Computed values

- TiAuGa (space group F-43m), (001) in-plane biaxial strain of -1.2%: DFT (LDA) theoretical band gap 0.6 eV
- MgHg2ZnSe4 (space group P-42m): PET-OMat-S (machine-learned potential) (remark: without LO-TO splitting) highest phonon wavenumber at q = 0 (without LO–TO splitting) 267 1/cm
- Ta5Pt (space group C2/m), +0.75% biaxial strain in the (100) plane: DFT-r2SCAN softest optical mode frequency at q = 0 (negative if unstable) 97.78 1/cm
- In5NP2As2 (space group R3m), -2.4% biaxial strain in the (0001) plane: DFT-r2SCAN (remark: without LO-TO splitting) highest phonon wavenumber at q = 0 (without LO–TO splitting) 512 1/cm
- Sr2AgAs (space group R-3m): DFT-r2SCAN electron band mass 0.27 mₑ
- In2GaTe3 (space group P-3m1), (0001) in-plane biaxial strain of +1%: DFT (LDA) electronic density of states near the Fermi level (within about 0.2 eV) 0.402 states/eV per atom
- LuGaO3 (space group R32): DFT-r2SCAN softest optical mode frequency at q = 0 (negative if unstable) 124.0 1/cm, mean phonon thermal conductivity κph at a temperature of 300 K 4.156 W m-1 K-1, lattice contribution to the thermal conductivity normal to the c axis at room temperature 4.428 W m-1 K-1, κph ∥ c at room temperature 3.612 W m-1 K-1, Tr(κL)/3 at room temperature with zero isotopic mass variance 4.159 W m-1 K-1
- SiC (space group Imm2), (100) in-plane biaxial strain of -1.6%: DFT-PBEsol mean atomic volume 11 A^3/atom; vs expt.: unstrained SiC (24-layer polytype, R3m): volume = 10.37 Å³/atom (diffraction)
- zinc-blende AlP, (111) in-plane biaxial strain of -3%: DFT-r2SCAN static relative permittivity 9; vs expt.: unstrained AlP (zincblende, F-43m): static permittivity = 9.8
- AuSn2In (space group I-4m2): optB88-vdW mean atomic volume 25 A^3/atom
- Sc2PO (space group R-3m): DFT-PBEsol direction-averaged resistivity scaling figure of merit (ρ0λ) 13.12 10⁻¹⁶ Ω m², product of resistivity and electron mean free path in the ab plane 14.27 10⁻¹⁶ Ω m², c-axis resistivity–mean free path product 11.28 10⁻¹⁶ Ω m², VRH Poisson's ratio 0.253, longitudinal wave velocity of the polycrystalline aggregate 7.702 km/s, polycrystalline shear wave velocity 4.431 km/s
- Ti3Zn2Al (space group P4/mmm): DFT-r2SCAN mean atomic volume 15 A^3/atom
- Zr2TiSiO8 (space group C222): evGW0@r2SCAN theoretical band gap 5.0 eV
- Ca2Al2In (space group Immm): PET-MAD-S 1.6 (machine-learned potential) formation energy -0.3 eV/atom
- Sr4Sb2O (space group I4mm), +2% uniaxial deformation along [001]: WC theoretical direct gap Eg,dir 1.012 eV
- TiV2C (space group Cmcm): SevenNet-l3i5 (machine-learned potential) (remark: doubtful: it relaxed to a cell whose proportions differ from the given one's by over 8%) mean atomic volume 11 A^3/atom
- Sc2Al2AsS3 (space group Imm2): r2SCAN+rVV10 electronic density of states near the Fermi level (within about 0.4 eV) 0.502 states/eV per atom, mixing energy relative to Sc4AsS3 and Al4AsS3 in the I4/mmm structure 98.55 meV/atom
- GaAuBi2 (space group R3m): vdW-DF mean atomic volume 36 A^3/atom
- Zn4S3O (space group P-43m): DFT-PBEsol (remark: doubtful) mean phonon thermal conductivity κph at a temperature of 300 K 21.09 W m-1 K-1, Tr(κL)/3 at room temperature with zero isotopic mass variance 22.33 W m-1 K-1
- SrPdAuSi2 (space group I-4m2), -1.2% uniaxial strain along [110]: MACE-MPA-0 (machine-learned potential) mean atomic volume 19 A^3/atom
- Mg2AlSn (space group I4/mmm): SCAN+rVV10 formation energy -0.1 eV/atom
- Cu2SbPS8 (space group C2): r2SCAN+D4 mean atomic volume 25 A^3/atom
- Zn2HfO4 (space group Cmmm): MACE-MPA-0 (machine-learned potential) formation energy -2.4 eV/atom
- Rh2LiSi2 (space group P4/mbm): DFT-PBEsol electron mean free path λ (300 K) 9.433 nm